Calculated properties

Co8Rh3 (space group C2/m) was studied in DFT-PBEsol, where its net magnetic moment μ equals 1.36 Bohr magnetons per atom.
cesium iridium sulfide (Cs4IrS4) (space group C2/m) (uniaxial [100] strain of +3%) was studied in revPBE0 (remark: not the ground state), where its net magnetic moment μ equals 0.33 Bohr magnetons per atom.
Within DFT-PBEsol, the Fe-Pt-Ni compound FePt6Ni (space group P4/mmm) (ε_biax = +1% in the (001) plane) is found to have a net magnetic moment μ of 0.60 Bohr magnetons per atom.
Within rVV10, CoO (cobalt(II) oxide) (space group F-43m) (++−− spin pattern) is found to have a net magnetic moment μ of 0.00 Bohr magnetons per atom.
Within DFT (LDA), Fe2 S6 Te1 (space group P42/mnm) (under an applied pressure of 20 GPa) is found to have a net magnetic moment μ of 0.22 Bohr magnetons per atom.
the Ni-Co-Cu-Bi compound Ni5CoCu4Bi2 (space group Cm) was studied in DFT-PBEsol, where its net magnetic moment μ equals 0.21 Bohr magnetons per atom.
Within DFT-r2SCAN, MnFe2Al (space group P4/mmm) (on the lattice of MnFe2Ga) is found to have a net magnetic moment μ of 2.01 Bohr magnetons per atom. Experimentally, unstrained MnFe2Al (Fm-3m) has a saturation moment per atom of 0.295 μB (spontaneous magnetisation).
Within rMS-RPBEl, the Hf-Mn-Pd compound Hf3MnPd12 (space group P4/mmm) (under +4.5% shear between [001] and [110]) is found to have a net magnetic moment μ of 0.28 Bohr magnetons per atom.
O (oxygen) (space group P41212) (under an applied pressure of 6 GPa) was studied in r2SCAN+D3(BJ), where its net magnetic moment μ equals 1.00 Bohr magnetons per atom.
Mn2Pt5Co (space group P3m1) was studied in DFT-r2SCAN, where its net magnetic moment μ equals 1.38 Bohr magnetons per atom.
sodium lithium manganese oxide (Na3Li5MnO6) (space group Cmc21) was studied in PBE+U, where its net magnetic moment μ equals 0.20 Bohr magnetons per atom.
Within DFT-PBEsol, copper indium gallium oxide (CuIn4GaO8) (space group F-43m) is found to have a net magnetic moment μ of 0.02 Bohr magnetons per atom.
the Ru-Fe-Al compound Ru4FeAl3 (space group P4/mmm) (uniaxial [001] strain of -2.25%) was studied in MS-PBEl, where its net magnetic moment μ equals 0.00 Bohr magnetons per atom.
Within HISS, ScIrFeB2 (space group I-4m2) is found to have a net magnetic moment μ of 0.50 Bohr magnetons per atom.
Within DFT (LDA), MoSn3Te8 (space group P3m1) (remark: doubtful) is found to have a net magnetic moment μ of 0.14 Bohr magnetons per atom.
Within DFT-HSE06, TiCr2AlC2 (chromium titanium aluminum carbide) (space group P63/mmc) (under an applied pressure of 10 GPa) is found to have a net magnetic moment μ of 0.68 Bohr magnetons per atom.
Within DFT-PBEsol, D03 Mn3Ga (space group Fm-3m) (at 4 GPa) is found to have a net magnetic moment μ of 0.68 Bohr magnetons per atom. In experiments on Mn3Ga (cubic D0_3, Fm-3m), the saturation moment per atom is 0.133 μB (film, 300 K, on V-buffered MgO, possible atomic disorder).
the V-Co-Al compound VCo5Al2 (space group R-3m) was studied in DFT-r2SCAN (remark: doubtful), where its net magnetic moment μ equals 0.86 Bohr magnetons per atom.
cesium chromium bromide (Cs2CrBr6) (space group Fm-3m) (uniaxial [110] strain of +2%) was studied in MS-B86bl, where its net magnetic moment μ equals 0.25 Bohr magnetons per atom.
Within WC, Ca1 Fe1 Ge1 O6 Sr1 (space group I-4m2) is found to have a net magnetic moment μ of 0.39 Bohr magnetons per atom.
Within optPBE-vdW, the Rh-Ni compound Rh5Ni (space group P-3m1) is found to have a net magnetic moment μ of 0.12 Bohr magnetons per atom.
magnesium vanadium oxide (Mg2V3O8) (space group C2/m) (ε_biax = +1.5% in the (001) plane) was studied in DFT-r2SCAN, where its net magnetic moment μ equals 0.08 Bohr magnetons per atom.
iron lead germanide (FePbGe) (space group P42/mcm) was studied in DFT-r2SCAN, where its net magnetic moment μ equals 0.88 Bohr magnetons per atom.
Within DFT-r2SCAN, magnesium vanadium fluoride (MgVF6) (space group C2/m) (ε_biax = +1% in the (100) plane) is found to have a net magnetic moment μ of 0.12 Bohr magnetons per atom.
Within v2-sregTM, the Mn-Mo compound MnMo7 (space group P4/mmm) (remark: doubtful: the run may have ended in a false, metastable or unconverged electronic or spin state) is found to have a net magnetic moment μ of 0.22 Bohr magnetons per atom.
lanthanum iridium oxide (La6IrO12) (space group R-3) was studied in B1WC, where its net magnetic moment μ equals 0.05 Bohr magnetons per atom.
MnFe6Ge6 (space group P6/mmm) (-2% uniaxial strain along [11-20]) was studied in DFT-PBEsol, where its net magnetic moment μ equals 0.93 Bohr magnetons per atom.
UNCl (uranium nitride chloride) (space group P4/nmm) was studied in v2-sregTM, where its net magnetic moment μ equals 0.67 Bohr magnetons per atom.
Within DFT-r2SCAN, rubidium chromium tin selenide (RbCrSnSe4) (space group P1) (P1 ordered phase, 56% dissimilar pairs) is found to have a net magnetic moment μ of 0.43 Bohr magnetons per atom.
the Y-Co-Hg compound Y5CoHg4 (space group P4/mmm) (under an applied pressure of 2 GPa) was studied in HSE03, where its net magnetic moment μ equals 0.07 Bohr magnetons per atom.
Within DFT-PBEsol, vanadium chromium phosphide (VCrP8) (space group C2) (keeping the TiCrP8 lattice) is found to have a net magnetic moment μ of 0.01 Bohr magnetons per atom.
the Sc-Co-Pd-Zn compound Sc4Co2PdZn (space group R-3m) ((0001)-layered antiferromagnetic order) was studied in vdW-DF2, where its net magnetic moment μ equals 0.00 Bohr magnetons per atom.